Within PW91, hcp Ni (P63/mmc) is found to have a lowest optical phonon at the zone centre (negative if imaginary) of 141.0 cm⁻¹.
gallium-I (+1.6% uniaxial strain along [010]) was studied in DFT (PBEsol), where its longest distance from Ga to its first shell of neighbours equals 2.774 Å and its mean transverse strain equals -0.319 %.
Within DFT (r2SCAN), trigonal Al2LaO6Sc (P-3m1) is found to have a hole mass (harmonic mean over directions) of 1.742 m_e.
Th2BiN2 (I4/mmm) was studied in DFT (r2SCAN), where its theoretical band gap equals 0.00 eV.
orthorhombic Ca2CuO3 (dicalcium cuprate) (Immm) (+3.6% shear strain between [001] and [100]) was studied in PW91, where its density of states within about 0.2 eV of the Fermi level equals 0.120 states/eV per atom.
Within DFT (PBE), rhombohedral Pb3Si (R3m) (on the lattice of Sn3Si) is found to have a mean distance to the nearest neighbour of 2.683 Å and a mean distance from the Pb site to its 4 nearest neighbours of 2.804 Å.
Within MACE-MPA-0 (machine-learned potential), tetragonal MoN3W2 (I4/mmm) is found to have a volume of 10.4 Å³ per atom.
hexagonal AlCCrTi (P-6m2) (P3m1 order with 0% unlike pairs) was studied in DFT (LDA), where its density of states within about 0.4 eV of the Fermi level equals 0.602 states/eV per atom.
CrNbS4 (Cmmm) (spins alternating (110) planes) was studied in DFT (PBEsol), where its density of states within about 0.4 eV of the Fermi level equals 0.438 states/eV per atom, its largest spin moment on one atom equals 2.150 μB and its energy relative to the ferromagnetic start equals -243.8 meV per Cr atom.
Within DFT (PBE), BiRuAl2O6 (R3) is found to have a density of states within about 0.2 eV of the Fermi level of 0.448 states/eV per atom, a spin polarisation near the Fermi level of -97.73 % and a largest spin moment on one atom of 0.573 μB.
Within DFT (PBEsol), Ba2LaNbO6 (C2/m) is found to have a lattice constant a of 10.46 Å, a lattice constant b of 6.048 Å, a lattice constant c of 6.141 Å, a density of 6.295 g/cm³, a mean distance to the nearest neighbour of 2.171 Å and a β of the conventional cell of 125.1 °.
orthorhombic GeO4Ti (Cmmm) was studied in DFT (PBE), where its formation energy equals -2.25 eV per atom.
Within DFT (PBEsol), trigonal ordered Mg0.25Cd0.25Zn0.5S (P3m1) (+1.5% uniaxial strain along [0001]) is found to have a mean transverse strain of -0.438 %.
Within BLYP, monoclinic PbTeO3 (lead tellurite) (P21/m) is found to have a hole mass (harmonic mean over directions) of 1.307 m_e.
Within DFT (PBEsol), orthorhombic LaAlO3 (lanthanum aluminate) (Imma) (+2% uniaxial strain along [001], other dimensions held) is found to have a mean distance to the nearest neighbour of 2.023 Å, a shortest distance from La to its first shell of neighbours of 2.466 Å and a longest distance from La to its first shell of neighbours of 3.004 Å.
Within PET-OMat-S (machine-learned potential), WMoCo2Al4 (Pmm2) (-1% biaxial strain in the (001) plane) (remark: not the ground state) is found to have a volume of 13.8 Å³ per atom.
Within DFT (PBEsol), 21R-silicon carbide (+1.5% uniaxial strain along [0001]) is found to have a volume of 10.5 Å³ per atom. Experiment gives unstrained SiC (P3m1) a volume of 10.35 Å³/atom (diffraction).
Within DFT (PBEsol), monoclinic ordered Al0.625In0.125Ga0.25Sb0.25As0.75 (Pm) (+1% uniaxial strain along [010]) is found to have a volume of 25.1 Å³ per atom.
In2S3 (Cc) was studied in DFT (PBE), where its lowest optical phonon at the zone centre (negative if imaginary) equals 35.54 cm⁻¹.
rhombohedral LiS2Sc (R-3m) was studied in GW (G0W0 from PBE), where its theoretical band gap equals 2.92 eV.
Within WC, hexagonal RhRu3 (P-6m2) (-1.5% biaxial strain in the (0001) plane) is found to have a density of states within about 0.2 eV of the Fermi level of 0.882 states/eV per atom and a mean Fermi velocity of 5.311 10⁵ m/s.
orthorhombic PbSnO3 (lead metastannate) (Amm2) (+2.25% biaxial strain in the (010) plane) was studied in DFT (LDA), where its energy relative to the unstrained cell equals 10.31 meV/atom and its mean in-plane stress, positive in tension equals 5.279 GPa.
CdZnS2 (Ima2) (-4.5% biaxial strain in the (100) plane, other dimensions held) was studied in PET-OMat-S+D3(BJ) (machine-learned potential), where its energy relative to the unstrained cell equals 46.08 meV/atom and its mean in-plane stress, positive in tension equals -7.990 GPa.
trigonal ordered GaTe0.75S0.25 (P3m1) was studied in PBE+D3, where its mean electron effective mass equals 0.22 electron masses.